Calculated properties

| Compound | Symmetry | System | Method | Remark | Result | measured |
|---|---|---|---|---|---|---|
| ε-indium monoselenide | P-6m2 | uniaxial [11-20] strain of +3.6% | HSE12s | - | calculated smallest direct gap 0.984 eV | unstrained InSe (P-6m2): band gap 1.31 eV (4 K, near-band-edge photoluminescence peak) |
| Pb2Ti2O5 | P4/mmm | - | PBEsol | - | lowest optical phonon at the zone centre (negative if imaginary) -153.3 cm⁻¹ | - |
| thallium hexafluoroantimonate (TlSbF6) | R-3m | initialized in the C2/m phase | r2SCAN | - | elastic Debye temperature 161.5 K | - |
| H4NI | P4/nmm | - | SCAN+rVV10 | - | calculated smallest direct gap 4.160 eV | - |
| VZrSb | I4/mmm | - | HSE06 | - | energy of formation -0.62 eV per atom | - |
| Zn2TlKAs2 | P-3m1 | same cell size and shape as KTlZn2P2 | PBEsol | doubtful: the gap is so narrow that the bands may be inverted | hole mass (harmonic mean over directions) 0.131 m_e | - |
| As2Se3S | Cm | - | HSE06+D3 | doubtful: the result may have an error that comes from the set-up or the analysis | mean distance from the As site to its first shell of neighbours 2.532 Å | - |
| Sc8Co4SnSb3 | Cm | - | HSE06 | - | calculated band gap 0.00 eV | - |
| C12H4I4Se2S4 | P-1 | pressure: 8 GPa | HSE06 | - | calculated smallest direct gap 0.226 eV | - |
| Mo5Cr3 | Cmmm | - | r2SCAN | - | calculated band gap 0.00 eV | - |
| C10H10Br2N2Pd | C2/m | -2% biaxial strain in the (100) plane | r2SCAN+rVV10 | - | calculated smallest direct gap 2.397 eV | - |
| 9R-barium metasilicate | - | - | r2SCAN | - | calculated band gap 4.29 eV | - |